Simulation summary

Task: estimate the MACE-MPA-0 (machine-learned potential) result for GaBAl6N4As4 (space group P1) (remark: doubtful: it relaxed to a cell whose proportions differ from the given one's by over 8%).
Answer: volume 15.2 Å^3/atom

Q: What does optB86b-vdW give for an intermetallic HfIr2Zn(110) slab (space group Fm-3m) (6.6 Å film) (remark: doubtful)?
A: The electronic density of states near the Fermi level (within about 0.2 eV) is 0.555 states/eV per atom.

Experimentally, undoped CaMoO4 (tetragonal scheelite, I41/a) has a band gap of 3.79 eV (powder, UV-vis diffuse reflectance).
Q: What does DD-r²SCANH give for Lu substituting for Ca (Lu_{Ca}) (site 1 of 2) in CaMoO4 (calcium molybdenum oxide) (space group C2/m) (1 in 4)?
A: The computed width of the largest electronic gap close to EF is 3.922 eV, the computed E_gap (HOMO-LUMO) is 1.710 eV, the total spin moment per cell is 1 μB and the maximum atom-resolved spin moment is 0.469 μB.

Task: estimate the PBEsol+DMFT result for P substituting for N (P_{N}) in epsilon-Co3N (1 in 6).
Answer: long-time d-shell moment in the paramagnet (maximum over sites) 0.527 μB and max. instantaneous d moment 1.561 μB

Task: estimate the PBEsol result for Sr3Co2RhIr3Ge6 (space group F222).
Answer: volume 18.2 Å^3/atom

Q: What does r²SCAN give for an intermetallic LaPdCuSn2(100) slab (space group P4/nmm) (9.0 Å film)?
A: The γ_surf is 1.04 J/m2.

Q: What does r²SCAN give for the neutral Mg vacancy (V_{Mg}) (site 2 of 3) in Mg5MnS6 (magnesium manganese sulfide) (space group C2/m) (36-atom cell)?
A: The computed width of the largest electronic gap close to EF is 1.292 eV and the computed E_gap (HOMO-LUMO) is 0.180 eV.

Task: estimate the PBEsol result for intermetallic Mn4VFeAl2 (space group P4/mmm) (remark: doubtful).
Answer: magnetic moment per atom 0.63 μB per atom